* ZrGaSi2 [Cmcm]: DFT (r2SCAN) volume 18.0 Å³/atom
* intermetallic Ta₂NbBi [I4/mmm, no. 139]: r2SCAN+rVV10 volume 21.7 Å³/atom
* ordered Li₂Hg₀.₂₅Cd₀.₇₅Cl₄ [Pm, no. 6]: DFT (r2SCAN) volume 21.2 Å³/atom
* intermetallic ReRh₂Pt [P4mm, no. 99]: DFT (r2SCAN) volume 14.3 Å³/atom
* HgF2 [P-3m1]: rev-vdW-DF2 volume 15.3 Å³/atom; vs experimental value: HgF2 (Fm-3m): volume 14.17 Å³/atom (diffraction)
* Sr2H3Br [P-3m1]: DFT (r2SCAN) volume 18.1 Å³/atom
* L12 LaPd3 [Pm-3m]: DFT (r2SCAN) volume 18.6 Å³/atom; vs experimental value: volume 18.85 Å³/atom (diffraction)
* lithium barium phosphide LiBa₃P [P6̄m2, no. 187]: DFT (r2SCAN) volume 42.9 Å³/atom
* PtCsGe₂Sb [I4mm, no. 107]: r2SCAN+rVV10 volume 24.5 Å³/atom
* intermetallic La₂Ni₂In [Cmmm, no. 65]: DFT (PBE) volume 23.4 Å³/atom
* lithium rhodium selenide LiRhSe₂ [P3̄m1, no. 164]: DFT (r2SCAN) volume 18.0 Å³/atom
* lithium arsenide LiAs [P2₁/c, no. 14]: DFT (r2SCAN) volume 18.1 Å³/atom; vs experimental value: volume 18.01 Å³/atom (diffraction)
* VSb2 [I4/mcm]: DFT (PBE) volume 20.4 Å³/atom; vs experimental value: volume 20.18 Å³/atom (293 K, diffraction)
* intermetallic BaAcAl₆ [Amm2, no. 38]: DFT (r2SCAN) volume 25.2 Å³/atom
* LaRe3B2 [P6/mmm]: DFT (PBE) volume 14.5 Å³/atom
* PbThF8 [Pc]: r2SCAN+rVV10 volume 13.7 Å³/atom